{"compound": "Li₂SrSiO₄", "space_group": "P3₁21", "system": "at 5 GPa", "method": "PBEsol", "volume [Å³/atom]": 10.7}
{"compound": "NaMg₂BO₃F₂", "space_group": "R32", "system": "at 5 GPa", "method": "r2SCAN", "volume [Å³/atom]": 11.3}
{"compound": "Ca₂CuO₃ (calcium copper oxide)", "space_group": "Immm", "method": "PW91", "electronic DOS in a window of about ±0.2 eV centered on the Fermi energy [states/eV per atom]": 0.117}
{"compound": "ordered Ga₀.₆Al₀.₄N", "space_group": "I4̄m2", "method": "PBE", "volume [Å³/atom]": 11.3}
{"compound": "Ta₂O₅ (tantalum oxide)", "space_group": "Cmmm", "experiment": "Ta2O5 (β): formation enthalpy = -489 kcal/mol, or -3.029 eV/atom (powder, 298.15 K, combustion bomb calorimetry)", "method": "r2SCAN+rVV10", "remark": "doubtful: it includes the strain energy of another functional's geometry", "formation energy per atom [eV atom⁻¹]": -3.13}
{"compound": "GaAl₂N₃ (gallium aluminum nitride)", "space_group": "Cm", "experiment": "GaAl2N3 (alloy, P63mc): band gap = 4.87 eV (film, optical transmittance and reflectance)", "method": "HSE06@PBE", "calculated minimum direct band gap [eV]": 4.708}
{"compound": "Cd₂Zn₈S₈TeSe", "space_group": "Pm", "method": "PBEsol", "shortest S nearest-neighbour distance [angstrom]": 2.297, "longest center-to-vertex distance in the S coordination polyhedron [angstrom]": 2.520}
{"compound": "PdS₂ (palladium sulfide)", "space_group": "P3̄m1", "method": "optB88-vdW", "remark": "doubtful: it includes the strain energy of another functional's geometry", "energy relative to the Pbca phase [meV per atom]": 68.15}
{"compound": "intermetallic AlCu", "space_group": "P6̄m2", "system": "+1% uniaxial strain along [1-100]", "method": "MACE-MPA-0 (machine-learned potential)", "energy relative to the unstrained structure [meV per atom]": 0.502, "tension-positive uniaxial stress [GPa]": 1.189}
{"compound": "VAsCl", "space_group": "P3m1", "method": "LDA", "net spin moment [μB per atom]": 0.00}
{"compound": "ordered Ge₀.₅Si₀.₅O₂", "space_group": "Cmmm", "method": "TPSS", "Voigt–Reuss–Hill shear modulus [GPa]": 166.2, "Young's modulus (Voigt–Reuss–Hill average) [GPa]": 412.3}
{"compound": "Ge2Si3", "space_group": "Cm", "system": "-3% biaxial strain in the (010) plane, other dimensions held", "method": "CHGNet 0.3.0 (machine-learned potential)", "energy relative to the unstrained structure [meV per atom]": 22.45, "average in-plane stress (tensile positive) [GPa]": -5.981}
{"compound": "intermetallic RuCuAl₄", "space_group": "P4/mmm", "system": "-0.75% biaxial strain in the (110) plane", "method": "PBE", "electronic DOS in a window of about ±0.2 eV centered on the Fermi energy [states/eV per atom]": 0.342, "energy relative to the unstrained structure [meV per atom]": 1.128, "average in-plane stress (tensile positive) [GPa]": -1.435}
{"compound": "VSnS₄ (vanadium tin sulfide)", "space_group": "P3̄m1", "system": "+1% uniaxial strain along [1-100]", "method": "PBE+D3(BJ)", "volume [Å³/atom]": 19.7}
{"compound": "WSn₂TaS₈ (tungsten tin tantalum sulfide)", "space_group": "P3m1", "method": "PET-MAD-S 1.6 (machine-learned potential)", "remark": "doubtful: it includes the strain energy of another functional's geometry", "formation energy per atom [eV atom⁻¹]": -0.56}
{"compound": "CsRbCr₂F₁₀ (cesium rubidium chromium fluoride)", "space_group": "P2₁", "method": "r2SCAN", "calculated lowest unoccupied minus highest occupied band energy on the Brillouin-zone sampling grid (can exceed the band gap, 0 if smaller than 0.1 eV) [eV]": 0.70}
{"compound": "CaMn₂PAs", "space_group": "P3m1", "system": "at 4 GPa", "method": "PBE", "electronic DOS in a window of about ±0.2 eV centered on the Fermi energy [states/eV per atom]": 0.510, "largest single-site spin moment (m_max) [μB]": 3.076}
{"compound": "In2Cu", "space_group": "P-3m1", "method": "PBE", "formation energy per atom [eV atom⁻¹]": 0.10}
{"compound": "Zr₃Ti₃CrN₇ (zirconium titanium chromium nitride)", "space_group": "Cm", "method": "MACE-MPA-0 (machine-learned potential)", "remark": "without LO-TO splitting", "highest phonon wavenumber at q = 0 (without LO–TO splitting) [cm⁻¹]": 537}
{"compound": "intermetallic FeCo₄", "space_group": "C2/m", "system": "+3% uniaxial strain along [100]", "method": "PBEsol", "longest center-to-vertex distance in the Fe coordination polyhedron [angstrom]": 2.517, "average strain perpendicular to the loading direction [%]": -0.735}
{"compound": "HfGa8", "space_group": "I4/mmm", "method": "PET-OMAD-S (machine-learned potential)", "formation energy per atom [eV atom⁻¹]": -0.09}
{"compound": "cubic spinel ZnIn₂O₄", "system": "-1% uniaxial strain along [111]", "method": "PBE", "electron effective mass [mₑ]": 0.17}
{"compound": "SnGeSi₄N₈", "space_group": "Pm", "system": "+2.4% uniaxial strain along [100]", "method": "PET-OMAD-S (machine-learned potential)", "energy relative to the unstrained structure [meV per atom]": 3.681, "tension-positive uniaxial stress [GPa]": 4.326}
{"compound": "Li₈TiO₆ (lithium titanium oxide)", "space_group": "P6₃cm", "method": "MACE-MPA-0+D3(BJ) (machine-learned potential)", "volume [Å³/atom]": 9.5}